Calculated properties

We ran r2SCAN+rVV10 on tetragonal O3SrTi (+2.4% [110]/[001] shear strain) and found that its E(ε) − E(0) is 2.306 meV/atom and its shearing stress is 2.708 GPa.
We ran PET-OMAD-S (machine-learned potential) on VGeSi in I4mm (remark: without LO-TO splitting) and found that its ω_max(Γ) is 339 cm-1.
When BCTa2 in P-6m2 is calculated with r2SCAN, the formation energy per atom is -0.45 eV atom⁻¹.
We ran HSE06 on BaCs2Mg2S4 in C2/m and found that its calculated VBM–CBM gap is 3.49 eV.
When Al2NOSc4Zr2 in I4/mmm is calculated with HSE06, the lowest optical phonon frequency at Γ (imaginary shown as negative) is 99.31 cm-1.
When InSb in Cmcm ((010) in-plane biaxial strain of +2.4%) is calculated with SevenNet-0 (machine-learned potential) (remark: doubtful), the V/N is 31.1 A^3/atom. As measured, unstrained InSb (F-43m) has a volume of 33.98 Å³/atom (diffraction).
We ran PBEsol on BrI2LiNa2 in Cmcm and found that its calculated VBM–CBM gap is 3.70 eV.
We ran rVV10 on BrSTb in Pmmn (remark: not the ground state) and found that its magnetic moment per atom is 2.00 μ_B/atom.
We ran r2SCAN on C2Hf2Zr in R-3m and found that its DOS near EF (about ±0.2 eV) is 0.472 states/eV per atom, its Drude plasma energy ħω_p averaged over directions is 3.578 eV, its basal-plane Drude plasma energy ħω_p is 3.817 eV, its intraband plasma energy for polarisation parallel to the c axis is 3.044 eV, its direction-averaged ρλ is 16.65 10⁻¹⁶ Ω m² and its (ρλ)_ab is 14.57 10⁻¹⁶ Ω m².
We ran r2SCAN on CoSnPb in Ima2 and found that its ρ is 11.01 g/cm³, its mean nearest-neighbor separation is 2.741 Å, its unit-cell parameter a is 5.562 Å, its unit cell dimension b is 6.468 Å, its unit-cell parameter c is 6.453 Å and its average nearest-neighbor distance around Sn (CN = 15) is 3.211 Å.
We ran r2SCAN+D3(BJ)-ATM on Al4CO4 in Cmc2_1 (uniaxial strain ε = -1% along [010]) and found that its calculated direct band gap is 4.524 eV.
When B2Cr in P6_3/mmc is calculated with SevenNet-l3i5 (machine-learned potential) (remark: without LO-TO splitting), the ω_max(Γ) is 992 cm-1.
We ran WC on InTi2Zn in P4/mmm and found that its V/N is 16.8 A^3/atom.
When FePtP in P4/nmm is calculated with SevenNet-l3i5 (machine-learned potential), the B0 is 247 GPa.
When F6MgTi in R-3 is calculated with PBEsol (remark: doubtful: this method may have relaxed the cell to another structure than the given one), the calculated VBM–CBM gap is 4.72 eV.
When AgHg2InSe4 in I-42m is calculated with SevenNet-l3i5 (machine-learned potential), the formation energy per atom is -0.33 eV atom⁻¹.
We ran HISS+SOC on Hg5S4Te in R3m and found that its calculated VBM–CBM gap is 0.00 eV.
We ran MS-B86bl on Pb2C in I-4m2 and found that its formation energy per atom is 1.10 eV atom⁻¹.
We ran HSE06 on Ga4N3P in Pm (with the lattice vectors of Al4N3P) and found that its calculated direct band gap is 0.675 eV.
We ran PBEsol on RuTi5 in P4/mmm and found that its formation energy per atom is -0.22 eV atom⁻¹.
When AsPd2Te in P-6m2 is calculated with PBEsol, the DOS near EF (about ±0.2 eV) is 0.512 states/eV per atom, the Fermi velocity averaged over the Fermi surface is 5.739 10⁵ m/s, the Drude plasma energy ħω_p averaged over directions is 5.912 eV, the basal-plane Drude plasma energy ħω_p is 5.771 eV, the intraband plasma energy for polarisation parallel to the c axis is 6.186 eV and the direction-averaged ρλ is 10.60 10⁻¹⁶ Ω m².
We ran PBEsol on AlBeInSe3Te in P1 (remark: doubtful) and found that its static dielectric constant is 10.7.
When ε-Hf3N2 (4.5 GPa) is calculated with r2SCAN, the calculated VBM–CBM gap is 0.00 eV.
When Li2LaAgI6 in P-3m1 is calculated with PBEsol (remark: without LO-TO splitting), the ω_max(Γ) is 315 cm-1.
We ran r2SCAN on In3Ir2Zr3 in P-62m and found that its formation energy per atom is -0.74 eV atom⁻¹.
When CuMo4Pt3 in Amm2 is calculated with r2SCAN, the e-ph coupling constant is 0.399 and the electronic mean free path at room temperature is 5.089 nm.
When Mo4Nb3 in R3m is calculated with MACE-MPA-0 (machine-learned potential), the lowest optical phonon frequency at Γ (imaginary shown as negative) is 161.5 cm-1.
We ran HSE06 on S3SeSnTi in C2/m and found that its formation energy per atom is -0.85 eV atom⁻¹.
We ran MEAM (force field) on L12 MnNi3 (uniaxial strain ε = +1% along [110]) and found that its E(ε) − E(0) is 0.665 meV/atom and its applied uniaxial stress (σ > 0 for tension) is 1.860 GPa.
When CsKBi2O4 in C2 is calculated with SevenNet-0 (machine-learned potential), the formation energy per atom is -1.38 eV atom⁻¹.
We ran TASK on Br2Cl3INa2S in Fmm2 and found that its calculated direct band gap is 2.075 eV.
We ran mBEEF on C3Ge2 in C2/m and found that its calculated direct band gap is 1.019 eV.